Calculated properties

Calculations on cubic CaTiO3 in Pm-3m with GGA-PBEsol (remark: without LO-TO splitting) yield a highest-frequency Γ mode without LO–TO splitting of 589 cm⁻¹. With GGA-PBE, we obtain for Sc2GaN3 in No. 164 (fixed Sc2InN3 cell) (remark: without LO-TO splitting) a highest-frequency Γ mode without LO–TO splitting of 564 cm⁻¹. With GGA-PBEsol, we obtain for AlCu in No. 123 (-1.5% [110] uniaxial strain) (remark: without LO-TO splitting) a highest-frequency Γ mode without LO–TO splitting of 266 cm⁻¹. Calculations on a free-standing 2D crystal of Mo2SeS3 (in-plane strain: +1.6%, biaxial) with GGA-PBE (remark: without LO-TO splitting) yield a highest-frequency Γ mode without LO–TO splitting of 433 cm⁻¹. Calculations on WC-type CrC in P-6m2 (-2% biaxial strain in the (0001) plane) with MACE-MPA-0 (machine-learned potential) (remark: without LO-TO splitting) yield a highest-frequency Γ mode without LO–TO splitting of 440 cm⁻¹. Calculations on CsCl-type NiAl (under 3 GPa pressure) with MEAM (force field) (remark: without LO-TO splitting) yield a highest-frequency Γ mode without LO–TO splitting of 316 cm⁻¹. With PBE+D3(BJ), we obtain for SbNbC2 in R3m (remark: without LO-TO splitting) a highest-frequency Γ mode without LO–TO splitting of 695 cm⁻¹. With GGA-PBE, we obtain for cubic perovskite PbTiO3 (relaxed from Pmmm) (remark: without LO-TO splitting) a highest-frequency Γ mode without LO–TO splitting of 462 cm⁻¹. In the lab, PbTiO3 (tetragonal, P4mm) shows a highest zone-centre phonon of 794 cm⁻¹ (single crystal, A1(LO3) mode, Raman). Calculations on β-quartz GeO2 in No. 180 with r²SCAN (remark: without LO-TO splitting) yield a highest-frequency Γ mode without LO–TO splitting of 1047 cm⁻¹. When GeO2 (rutile-type, P42/mnm) is measured, the highest zone-centre phonon is 873 cm⁻¹ (300 K, micro-Raman spectroscopy). Calculations on HfWSiC in No. 47 with PET-OMAD-S (machine-learned potential) (remark: without LO-TO splitting) yield a highest-frequency Γ mode without LO–TO splitting of 483 cm⁻¹. With GGA-PBEsol, we obtain for HfSnN2F2 in No. 115 (remark: without LO-TO splitting) a highest-frequency Γ mode without LO–TO splitting of 604 cm⁻¹. With PET-OMat-S (machine-learned potential), we obtain for LaScFe2O6 in R32 (remark: without LO-TO splitting) a highest-frequency Γ mode without LO–TO splitting of 664 cm⁻¹. With r²SCAN, we obtain for MgS in No. 216 (remark: without LO-TO splitting) a highest-frequency Γ mode without LO–TO splitting of 337 cm⁻¹. Experimentally, MgS (Fm-3m) has a highest zone-centre phonon of 240 cm⁻¹ (infrared spectroscopy). Calculations on CaSrSn2O6 in No. 123 with GGA-PBEsol (remark: without LO-TO splitting) yield a highest-frequency Γ mode without LO–TO splitting of 787 cm⁻¹. Calculations on ZrSn3S8 in No. 166 (+0.8% [0001] uniaxial strain) with GGA-PBE (remark: without LO-TO splitting) yield a highest-frequency Γ mode without LO–TO splitting of 314 cm⁻¹. With PET-OMat-S (machine-learned potential), we obtain for Ti5SnN6 in No. 12 (remark: without LO-TO splitting) a highest-frequency Γ mode without LO–TO splitting of 615 cm⁻¹. With GGA-PBEsol, we obtain for HfAlC2 in No. 123 (remark: without LO-TO splitting) a highest-frequency Γ mode without LO–TO splitting of 657 cm⁻¹. Calculations on Mg3ZnO4 in No. 221 (shear strain of +1.2% between the [001] and [110] directions) with PET-OMAD-S (machine-learned potential) (remark: without LO-TO splitting) yield a highest-frequency Γ mode without LO–TO splitting of 522 cm⁻¹. With GGA-PBE, we obtain for Pb2SeTe in No. 123 (uniaxial strain ∥ [110]: +1.5%, transverse dimensions constant) (remark: without LO-TO splitting) a highest-frequency Γ mode without LO–TO splitting of 76 cm⁻¹. Calculations on Co3Cu4Al in P3m1 with EAM (force field) (remark: without LO-TO splitting) yield a highest-frequency Γ mode without LO–TO splitting of 303 cm⁻¹. Calculations on Sn2RuTaO6 in No. 225 with SevenNet-l3i5 (machine-learned potential) (remark: without LO-TO splitting) yield a highest-frequency Γ mode without LO–TO splitting of 815 cm⁻¹. Calculations on Si2N2O in Cmc21 (-4.5% biaxial strain in the (001) plane) with GGA-PBEsol (remark: without LO-TO splitting) yield a highest-frequency Γ mode without LO–TO splitting of 1073 cm⁻¹. With GGA-PBE, we obtain for YLuAl2O6 in P-3m1 (remark: without LO-TO splitting) a highest-frequency Γ mode without LO–TO splitting of 820 cm⁻¹. With MACE-MPA-0+D3(BJ) (machine-learned potential), we obtain for SnSi4C5 in P3m1 (+1% biaxial strain in the (11-20) plane) (remark: without LO-TO splitting) a highest-frequency Γ mode without LO–TO splitting of 825 cm⁻¹.